Computed values

Task: estimate the SevenNet-l3i5 (machine-learned potential) result for rhombohedral Cs2 Ge1 H6 O6 in #148 (remark: doubtful: it relaxed to a cell whose proportions differ from the given one's by over 8%).
Answer: bulk elastic modulus 15 GPa

Q: What does PET-OMAD-S (machine-learned potential) give for orthorhombic Ta4WMoPt2 intermetallic in #38?
A: The bulk elastic modulus is 238 GPa.

Task: estimate the r2SCAN result for orthorhombic Ca1 Mn2 N1 P1 in #63 (remark: doubtful).
Answer: bulk elastic modulus 91 GPa

Q: What does PBEsol give for orthorhombic RuNiGaSi (ruthenium nickel gallium silicide) in #47?
A: The bulk elastic modulus is 216 GPa.

Task: estimate the PBEsol result for orthorhombic CsLaLuF7 (cesium lanthanum lutetium fluoride) in #38.
Answer: bulk elastic modulus 54 GPa

Task: estimate the PBEsol result for monoclinic Sr2HfSnO6 (strontium hafnium tin oxide) in #12.
Answer: bulk elastic modulus 161 GPa

Task: estimate the MACE-MPA-0 (machine-learned potential) result for orthorhombic Ge4 La2 Mn2 Ni1 Pd1 in #21.
Answer: bulk elastic modulus 88 GPa

Q: What does HSE06 give for orthorhombic BaTi2N3 (barium titanium nitride) in #71?
A: The bulk elastic modulus is 180 GPa.

Q: What does SevenNet-0 (machine-learned potential) give for Ba3HgN2O in P4/mmm?
A: The bulk elastic modulus is 51 GPa.

Task: estimate the PBEsol result for AlB2-type scandium diboride.
Answer: bulk elastic modulus 201 GPa
In experiments on it, the bulk modulus is 196 GPa (powder, high-pressure X-ray diffraction).

Task: estimate the PET-MAD-S 1.6 (machine-learned potential) result for monoclinic Ge2 Pt2 S1 Te1 in #4.
Answer: bulk elastic modulus 126 GPa

Task: estimate the SevenNet-l3i5 (machine-learned potential) result for monoclinic Cr2Ta2C3 (chromium tantalum carbide) in #12.
Answer: bulk elastic modulus 240 GPa